Computed values

WZ GaAs was studied in r²SCAN+rVV10 (remark: without LO-TO splitting), where its top zone-centre optical mode equals 269 cm-1. Measurements on GaAs (P63mc) find a highest zone-centre phonon of 267 cm⁻¹ (nanostructure, Raman scattering at room temperature).